Calculated properties

At the r2SCAN level, L12 AlCu3 shows a formation energy of -0.19 eV atom⁻¹. Experiment gives AlCu3 (phase not stated) a formation enthalpy of -16.8 kcal/mol (298 K). According to PBEsol, LaPtSn (space group P-62m, no. 189) has an incompressibility of 106 GPa. At the r2SCAN level, Ba5SbI4 (space group I4/m) shows an incompressibility of 26 GPa. At the PBEsol, with the gap widened to HSE06's level, Ge2S3 (space group Pnma, no. 62) shows an electronic dielectric constant with a scissor shift to the HSE06 band gap of 9.3 and a static dielectric constant ε_0 with a scissor correction to the HSE06 gap of 17.9. According to r2SCAN, Al2Cu2S3Te (space group C2, no. 5) has a shear modulus G of 35 GPa and a Young modulus of 90 GPa. According to r2SCAN, Ba2PdSr3 (space group Cmcm, no. 63) has an average volume per atom of 48.5 A^3/atom. According to r2SCAN with independent particles and HSE06's gap, where absorption reaches 1 per μm, AgBa2O4Sc (space group P4/mmm, no. 123) (gap: HSE06, wavelength: 589, thickness: 500) (remark: by direct transitions alone, 0.26 eV above the indirect gap) has a photon energy at α = 1 × 10⁴ cm⁻¹ of 3.42 eV. According to r2SCAN+DMFT at 600 K with a fixed double counting, CaCo4Y (space group F-43m, no. 216) (remark: with mostly assumed scattering) has an electronic contribution to the thermal conductivity of the paramagnetic phase at 600 K (DMFT) of 17.6 W/(m·K). At the r2SCAN+U level, Cr3FeMn2O8 (space group R-3m, no. 166) shows a lowest optical phonon frequency of 170 cm-1. At the r2SCAN level, Ca3Ga2P4 (space group C2/c, no. 15) shows a ρ of 3.18 g/cm3, a ΔE vs. competing phases of -3 meV atom⁻¹ and an atomization energy per atom of 3.88 eV atom⁻¹. When it is measured, the density is 3.174 g/cm³ (monoclinic, single crystal, 200 K, X-ray density). At the r2SCAN+U level, F6MgNi (space group R-3, no. 148) shows a shear modulus G of 40 GPa and a Young modulus of 92 GPa. According to r2SCAN, a (010) slab of AlCdSbTe (space group Pca21, no. 29) has a valence band maximum below the vacuum level of 5.09 eV. At the r2SCAN level, AgO8TmW2 (space group C2/m, no. 12) shows a shear modulus G of 46 GPa and a Young modulus of 124 GPa. According to Boltzmann equation in r2SCAN, with Ba's mass set to 1, BaO6W2 (space group Cmcm, no. 63) (temperature: 300, mass of: Ba, mass: 1.0) has an average frequency-normalised phonon broadening at 300 K from Boltzmann transport in r2SCAN with a modified mass for one element of 0.94 %, a relative coherence contribution to the lattice thermal conductivity at 300 K (BTE, r2SCAN, one element's mass changed) of 1.22 %, a four-phonon contribution to the total scattering rate of heat-carrying phonons at 300 K with one element's mass modified (BTE, r2SCAN) of 3.6 % and a phonon mean free path at 50% cumulative lattice thermal conductivity at 300 K (BTE, r2SCAN, one element's mass changed) of 54.2 nm. At the r2SCAN level, HfN2Ti2 (space group Immm, no. 71) shows a formation energy of -1.68 eV atom⁻¹. At the HSE06 level, Dy2MgTiO6 (space group P21/c) (temperature: 300) shows a κ_ph at 300 K along the most thermally conductive direction, from the BTE at the HSE06 level of 5.03 W/(m·K), an average lattice thermal conductivity without isotope scattering at 300 K from the Boltzmann transport equation using HSE06 of 4.77 W/(m·K), a four-phonon scattering rate normalized to the total rate for heat-carrying phonons at 300 K (BTE at the HSE06 level) of 10.7 %, a κ-weighted median phonon MFP (HSE06, BTE, 300 K) of 59.1 nm, a κ_lat (a axis, 300 K, HSE06 BTE) of 5.01 W/(m·K) and a lattice thermal conductivity κ_b at 300 K from HSE06 BTE calculations of 4.70 W/(m·K). According to HSE06, on the structure from r2SCAN+rVV10, of the electrons alone, at long wavelengths, chalcopyrite As2SiZn (space group I-42d, no. 122) has a n_HSE06 of 3.196 and a Δn (HSE06) of 0.025. In the lab, As2SiZn (I-42d) shows a refractive index of 3.19 (chalcopyrite, at 10600 nm). According to HSE06, NbV3O8 (space group Amm2) has an average volume per atom of 10.4 A^3/atom. According to r2SCAN, Mn3Ru13 (space group Amm2, no. 38) has a formation energy of 0.06 eV atom⁻¹. According to r2SCANh, Ag2CdSiTe4 (space group I-42m, no. 121) has a theoretical bandgap of 1.17 eV. According to r2SCAN+rVV10, Ba2In2Se5 (space group Pbca, no. 61) has a splitting between the lowest and next conduction bands at the conduction band minimum of 0.41 eV, a closest approach in energy of the top valence band to the next lower band around the VBM of 0.00 eV, a smallest principal effective mass of holes of 0.50 m_e, an effective hole mass m_h* along the direction of largest mass of 2.32 m_e, a depth of the highest opposite-spin valence state below the valence band maximum of 0.00 eV and an energy separation between the highest and second-highest valence bands at the VBM k-point of 0.19 eV. According to r2SCAN+rVV10, bismoclite (BiClO) has an a-axis lattice thermal conductivity at 300 K (r2SCAN, phonon BTE) of 5.30 W/(m·K), a κ_ph(300 K) parallel to b from the Peierls–Boltzmann equation at the r²SCAN level of 5.30 W/(m·K), a c-axis phonon thermal conductivity κ_ph at T = 300 K (Boltzmann transport equation, r²SCAN meta-GGA) of 1.41 W/(m·K), a phonon mean free path at which the normalized cumulative κ_L reaches 0.5 (BTE with r2SCAN, T = 300 K) of 13.2 nm, an average lattice thermal conductivity κ_L at 300 K without isotope scattering (Boltzmann transport equation, r2SCAN) of 4.04 W/(m·K) and a Γ_4ph/Γ_total of heat-carrying phonons (r2SCAN+vdW, 300 K) of 9.3 %. As measured, it has a thermal conductivity of 1.2 W/(m K) (polycrystal, in the basal plane, 295 K). According to r2SCAN, quasi-harmonic to first order, Ni7Ir3 (space group C2/m) has an α_V/3 at 300 K (r2SCAN) of 9.34 10⁻⁶/K, a linear thermal expansivity α averaged from 300 K to 1000 K using the r2SCAN meta-GGA of 9.7 10⁻⁶/K, a r2SCAN Grüneisen parameter γ at 300 K of 1.98 and a (∂P/∂T)_V at 300 K (r2SCAN) of 6.69 MPa/K. At the strained cells' stresses (r2SCAN) level, CaCd2O3 (space group Immm, no. 71) shows a P-wave modulus (AMSET input) of 219 GPa. According to r2SCAN0, F5GaMg (space group P1, no. 1) has an average volume per atom of 11.9 A^3/atom. At the HSE06+D3 level, ordered In0.5Ga0.5N (space group I-42d, no. 122) shows a magnetic moment per atom of 0.00 Bohr magnetons per atom. At the HSE06 level, Ga5La3O12 (space group Ia-3d, no. 230) shows an average volume per atom of 12.7 A^3/atom. At the r2SCAN level, BaMg2O8P2 (space group R-3, no. 148) shows a ρ of 3.97 g/cm3, a ΔE vs. competing phases of -12 meV atom⁻¹ and an atomization energy per atom of 5.66 eV atom⁻¹. At the r2SCAN level, LaO6SbTi (space group P312, no. 149) shows an a-axis lattice thermal conductivity at 300 K (r2SCAN, phonon BTE) of 5.30 W/(m·K), a κ_ph(300 K) parallel to b from the Peierls–Boltzmann equation at the r²SCAN level of 5.30 W/(m·K), a c-axis phonon thermal conductivity κ_ph at T = 300 K (Boltzmann transport equation, r²SCAN meta-GGA) of 4.27 W/(m·K), a phonon mean free path at which the normalized cumulative κ_L reaches 0.5 (BTE with r2SCAN, T = 300 K) of 15.6 nm, an average lattice thermal conductivity κ_L at 300 K without isotope scattering (Boltzmann transport equation, r2SCAN) of 4.96 W/(m·K) and a fractional four-phonon contribution to the inverse lifetime of heat-carrying phonons at 300 K from Boltzmann transport theory at the r2SCAN level of 5.0 %. According to r2SCAN+U, AgFe2O12V3 (space group P-1, no. 2) has an average volume per atom of 13.5 A^3/atom. According to HSE06, on the structure from r2SCAN, of the electrons alone, at long wavelengths, Mg2O8Ti3 (space group P63mc, no. 186) has a Δn (HSE06) of 0.386 and a n_HSE06 of 2.048. According to r2SCAN, Bi4HfTi4 (space group I4/m, no. 87) (spin polarization neglected) has a ρ of 9.32 g/cm3, an atomization energy per atom of 4.02 eV atom⁻¹ and a DOS at E_F of 1.138 per eV per atom.